* polar orthorhombic zirconium(IV) oxide, (100) plane strained biaxially by +2%: HSE06@PBE computed minimum direct band gap 5.886 eV [observed: unstrained ZrO2 (monoclinic, P21/c): smallest direct gap = 5.3 eV (electron energy loss spectroscopy)]
* w-boron nitride (space group P6_3mc), (0001) plane strained biaxially by +1.5%: DFT (PBE) (remark: without LO-TO splitting) highest phonon wavenumber at q = 0 (without LO–TO splitting) 1097 1/cm [observed: unstrained BN (hexagonal, AA' stacking, P63/mmc): highest zone-centre phonon = 1367 cm⁻¹ (infrared spectroscopy)]
* CuAuNiGa (space group F-43m): SevenNet-l3i5 (machine-learned potential) (remark: without LO-TO splitting) highest phonon wavenumber at q = 0 (without LO–TO splitting) 162 1/cm
* hexagonal Sn4Mn6EuGe2 (space group P6/mmm): PBE+U enthalpy of formation -0.12 eV per atom
* cubic InLi (space group Pm-3m): DFT (PBE) bulk modulus K 33 GPa [observed: bulk modulus = 46 GPa (β-brass type, high-pressure phase, zero-pressure value from fit)]
* monoclinic SnGe2Se3 (space group C2/m): PBE0@PBE (remark: doubtful: the gap is so narrow that the bands may be crossed or inverted) computed minimum direct band gap 0.089 eV
* trigonal ordered HfMo0.5W0.5Fe4 (space group P3m1): DFT (PBEsol) (remark: doubtful) mean atomic volume 12.4 Å³/atom
* tetragonal AlSc2N3 (space group I-4m2): DFT (r2SCAN) direction-averaged hole mass m_h (harmonic mean) 5.001 mₑ